Computed values

Formula	Symmetry	System	Functional	Remark	Result	expt.
cristobalite-type BO4P	-	biaxial ε_∥ = -1%, (001) plane	PBE	-	lowest optical phonon at the zone centre (negative if imaginary) 222.9 cm⁻¹; mean electronic relative permittivity 2.609; long-wavelength refractive index (mean over directions) 1.615; birefringence (extraordinary less ordinary index) 0.011	unstrained BO4P (I-4): size of the birefringence = 0.0052 (at 1014 nm); unstrained BO4P (high-cristobalite type, I-4): refractive index = 1.597 (at 589 nm, mean index); unstrained BO4P (tetragonal I-4): electronic permittivity = 2.7 (single crystal, in the basal plane, 300 K, FTIR reflectivity)
HgPbS2	No. 123	-	PET-MAD-S 1.6 (machine-learned potential)	without LO-TO splitting	highest zone-center phonon 171 cm-1	-
WMoGeSi3	Amm2	-	PW91	doubtful	density of states within about 0.2 eV of the Fermi level 0.116 states/eV per atom	-
MoSeTe	No. 160	-	PBE+D3(BJ)	-	shear modulus (Hill average) 40.13 GPa; Young's modulus (Hill average) 96.34 GPa; elastic constant C11 160.1 GPa; elastic constant C12 36.22 GPa; elastic constant C13 20.36 GPa	-
Ga3V	No. 223	at 10 GPa	PBEsol	not the ground state; doubtful	volume 14.2 Å³/atom	-
CoNiO4	No. 38	-	LDA	-	volume 8.5 Å³/atom	-
FeAg	P4/mmm	-	EAM (force field)	-	lowest optical phonon at the zone centre (negative if imaginary) 154.7 cm⁻¹	-
B3GaSb6Sc2	No. 156	-	PBEsol	-	volume 22.3 Å³/atom	-